crystal; symmetry; case; method; remark; result; experiment
C14GeSn; #115; at 8 GPa; PBE; -; "unit-cell edge length a 5.528 Å; c-axis length 3.914 Å; ρ 4.991 g/cc; mean NN distance 1.659 Å; minimum first-shell coordination distance d_min of Sn 1.934 Å; maximum distance from Sn to its first-shell neighbors 1.934 Å"; -
CaGe2; I4/mmm; -; PET-OMat-S (machine-learned potential); -; Θ_D (elastic) 186.3 K; -
wilkmanite (Ni3Se4); C2/m; -; PBE; -; "minimum first-shell coordination distance d_min of Ni 2.400 Å; maximum distance from Ni to its first-shell neighbors 2.687 Å"; -
Cd4S3Te; #215; uniaxial [111] strain of +2.4%, laterally clamped; PBE+D3(BJ); -; m_h* (harmonic average over directions) 0.229 m_0; -
FeCoPd; P3m1; -2% uniaxial strain along [0001]; MACE-MPA-0 (machine-learned potential); -; "energy difference ΔE with respect to the unstrained lattice 4.340 meV/atom; tension-positive uniaxial stress -5.342 GPa"; -
KPb2S6Sc; #38; -; r2SCAN+rVV10; -; theoretical minimum vertical band gap 0.868 eV; -
quartz-type GaO4P; -; -; PBE; -; volume 13.6 Å^3/atom; volume 12.60 Å³/atom (173 K, diffraction)
TaNbO5; P2/m; +2.4% biaxial strain in the (001) plane, other dimensions held; HSE06@PBE; -; theoretical band-gap energy 4.41 eV; -
BaO9Sr2Ti3; #65; -; rigid-ion Morse (force field); -; volume 12.3 Å^3/atom; -
RuIrNiSi6; Imm2; -; PBEsol; -; "ρ 6.703 g/cc; mean NN distance 2.364 Å; unit-cell edge length a 3.878 Å; cell parameter along the b axis 5.669 Å; c-axis length 11.73 Å; mean distance between the iridium site and the 8 closest atoms 2.457 Å"; -
InGaAs2; Aem2; -; PBE0; -; theoretical band-gap energy 1.46 eV; Ga0.5In0.5As (alloy, F-43m): band gap 0.81 eV
N2OSiTi; #8; -; PBEsol; -; volume 13.1 Å^3/atom; -
HfMoN3Zr; #156; -; PBE; -; "ρ 9.847 g/cc; mean NN distance 2.200 Å; unit-cell edge length a 3.236 Å; c-axis length 15.16 Å; mean distance between the molybdenum site and the 6 closest atoms 2.215 Å"; -
ZnFeCr4S8; F-43m; -; HSE03; not the ground state; largest atomic spin magnetic moment 3.485 Bohr magnetons; -
HfWTe8; P422; -; PBE; -; density of states within about 0.2 eV of the Fermi energy 0.308 states/eV per atom; -
MnO3Sr; #194; spin-paired calculation; RPBE; doubtful: it includes the strain energy of another functional's geometry; energy relative to the FM-initialized state 795.9 meV per Mn atom; -
MnPTa; #129; same cell size and shape as VMnP; PBE; -; magnetic moment 0.30 μ_B/atom; -
BaO6PbTi2; #44; (001) biaxial strain, ε = -1%; r2SCAN; -; "energy difference ΔE with respect to the unstrained lattice 2.710 meV/atom; direction-averaged in-plane stress σ_ip (positive for tension) -3.472 GPa"; -
O5SbTa; #6; -; r2SCAN; -; volume 13.7 Å^3/atom; -
NV; #225; at 9 GPa; LAK; -; volume 8.7 Å^3/atom; NV (Fm-3m) at ambient pressure: volume 8.79 Å³/atom (diffraction)
AgBi2LiO6; #155; -; MACE-MPA-0 (machine-learned potential); -; volume 13.6 Å^3/atom; -
NbO10PTa2; #6; -; PBE; -; volume 13.3 Å^3/atom; -
N2TaTi; #164; -; PET-OMat-S (machine-learned potential); -; volume 10.5 Å^3/atom; -
Co2Cu; #140; -; PET-OMat-S (machine-learned potential); without LO-TO splitting; highest optical phonon frequency at Γ 398 cm-1; -
luzonite-type As4Ga3In; -; +2.4% equibiaxial strain in (001), other strain components zero; PBE+D3; doubtful: it includes the strain energy of another functional's geometry; energy difference ΔE with respect to the unstrained lattice -0.181 meV/atom; -
As2In4NP; #8; (001) biaxial strain, ε = +0.8%; PBEsol; -; "maximum distance from As to its first-shell neighbors 2.682 Å; strain along the (001) plane normal -0.867 %"; -
As2Ga5P3; #160; uniaxially strained by -3% along [1-100]; PBE; doubtful; electron effective mass 0.17 m_0; -
Al10TiW; #149; -; MACE-MPA-0 (machine-learned potential); -; "C44 70.00 GPa; Voigt-Reuss-Hill Poisson ratio ν_VRH 0.278; longitudinal acoustic velocity (polycrystalline average) 6.971 km/s; transverse acoustic velocity v_T in polycrystalline form 3.869 km/s; Θ_D (elastic) 515.5 K"; -
MoW2Te6; -; sheet; PET-OMAD-S (machine-learned potential); -; lowest ω_opt(Γ) (< 0 if imaginary) 73.72 cm-1; -
AlLaO6Sc2; #146; -; PBE; -; electron effective mass 1.38 m_0; -
β-tridymite O2Si; #194; -; LAK; -; theoretical minimum vertical band gap 5.538 eV; O2Si (P42/mnm): optical gap 8.75 eV (single crystal, 290 K, optical absorption threshold)
Sc2MnFeO6; R3; -; PBE; not the ground state; "ρ 4.534 g/cc; mean NN distance 1.983 Å; unit-cell edge length a 5.191 Å; c-axis length 13.97 Å; mean distance between the scandium site and the 6 closest atoms 2.136 Å"; -